{"formula": "Al9TaTi2", "sg": "Fmmm, orthorhombic", "xc": "r²SCAN", "ΔE_f [eV atom⁻¹]": -0.4}
{"formula": "K2RbOCl", "sg": "P4/mbm, tetragonal", "xc": "GGA-PBEsol", "bulk modulus B_0 [GPa]": 21}
{"formula": "CuAu", "sg": "Pmma, orthorhombic", "xc": "GGA-PBEsol", "V/N [Å^3/atom]": 14, "observed": "CuAu (P4/mmm): volume = 14.39 Å³/atom (diffraction)"}
{"formula": "Al4InP5", "sg": "Imm2, orthorhombic", "xc": "GFN1-xTB (tight binding)", "modulus of rigidity (Hill average) [GPa]": 33.81, "E_VRH [GPa]": 87.23, "polycrystalline Poisson's ratio ν (Hill average)": 0.290, "empirical Vickers hardness estimate [GPa]": 5.106, "longitudinal wave velocity of the polycrystalline aggregate [km s⁻¹]": 6.393, "transverse acoustic velocity v_T in polycrystalline form [km s⁻¹]": 3.478}